Computed values

CsKAg$_{2}$O$_{4}$ in C2, monoclinic, biaxially strained by -3% in the (001) plane
functional: HSE06
calculated band gap: 2.80 eV

NbV$_{3}$Se$_{10}$ in P1, triclinic
functional: HSE06
calculated band gap: 0.00 eV

AlSb in F-43m, -1% uniaxial strain along [110]
functional: PBEsol
calculated band gap: 1.05 eV
observed: unstrained AlSb (F-43m): band gap = 1.63 eV (300 K, bulk)

Be$_{2}$Cd$_{3}$SeS$_{4}$ in Cm, monoclinic
functional: PBEsol
calculated band gap: 1.70 eV

HfZr5Rh4Cu2 in I4mm
functional: r2SCAN+rVV10
calculated band gap: 0.00 eV

ordered SrS$_{0.25}$Se$_{0.75}$ in Pmmm, orthorhombic
functional: r2SCANh+SOC
calculated band gap: 3.13 eV

chalcopyrite zinc germanium diarsenide
functional: PBE0
calculated band gap: 1.62 eV
observed: band gap = 1.15 eV (chalcopyrite, 300 K)

Ta2ZnC in R-3m
functional: PBEsol
calculated band gap: 0.00 eV

trilithium vanadate in C2/m, monoclinic, at the lattice parameters of Li$_{3}$TaO$_{4}$
functional: HISS
calculated band gap: 3.49 eV
observed: unstrained Li3VO4 (Pmn21): optical gap = 3.87 eV (single crystal, UV-visible transmission edge)

ScV$_{2}$Al$_{4}$ in I4/mmm, tetragonal
functional: r2SCAN
calculated band gap: 0.00 eV

Mo$_{2}$AlC in R$\bar{3}$m, rhombohedral, at the lattice parameters of Ti$_{2}$AlC
functional: PBEsol+DMFT
calculated band gap: 0.00 eV

CrCo$_{3}$ in Pm$\bar{3}$m, cubic
functional: rSCAN
calculated band gap: 0.00 eV

Li6InSn in P-6m2, on the lattice of Mg6InSn
functional: HSE06
calculated band gap: 0.00 eV

Li$_{5}$NBr$_{2}$ in Immm, orthorhombic, applied [010]–[100] shear of +3.38%
functional: LDA
calculated band gap: 2.25 eV

wurtzite-derived Mg$_{2}$SbN$_{3}$, under uniaxial strain of -1.6% in the [001] direction
functional: TASK
calculated band gap: 2.69 eV

yttrium diselenide in C2/m, monoclinic
functional: HSE06
calculated band gap: 2.40 eV